DFT results

r2SCAN+D3(BJ) gives rhombohedral platinum sulfide PtS2 (space group R-3m, #166) (at p = 2 GPa) a theoretical smallest direct gap of 1.409 eV. r2SCAN+D3(BJ) gives C7H6N4O (space group P-1) a theoretical smallest direct gap of 2.309 eV. HSEsol predicts that TeOI2 (space group Pmmn) has a theoretical smallest direct gap of 1.940 eV. HISS+SOC gives rhombohedral AlGa4NP4 (space group R3m, #160) a theoretical smallest direct gap of 1.369 eV. HSE gives orthorhombic strontium tantalum oxide Sr2Ta2O7 (space group Cmcm, #63) a theoretical smallest direct gap of 4.386 eV. When Sr2Ta2O7 (Cmcm) is measured, the band gap is 4.6 eV. GW (G0W0 from HSE06) predicts that C4H4Cl2 (space group P-1) has a theoretical smallest direct gap of 5.959 eV. HISS predicts that monoclinic magnesium lead tin telluride MgPb2SnTe4 (space group P2/m, #10) has a theoretical smallest direct gap of 0.807 eV. GGA-PBEsol gives Cd2Si2SbPAs2 (space group C2) a theoretical smallest direct gap of 0.547 eV. HSE predicts that trigonal BaOsGeO6 (space group P312, #149) has a theoretical smallest direct gap of 1.498 eV. HSE06+D3 gives CClN (space group I4mm) (at 1.5 GPa) a theoretical smallest direct gap of 6.630 eV. mBJ+SOC gives TlYbF3 (space group Pm-3m) (remark: 4f levels left out) a theoretical smallest direct gap of 5.716 eV. GW (G0W0 from r2SCAN) predicts that orthorhombic aluminum selenide Al2Se3 (space group Pna2_1, #33) (at p = 1.5 GPa) has a theoretical smallest direct gap of 1.990 eV. Measurements on Al2Se3 (wurtzite, P63mc) at ambient pressure find a band gap of 3.1 eV (298 K).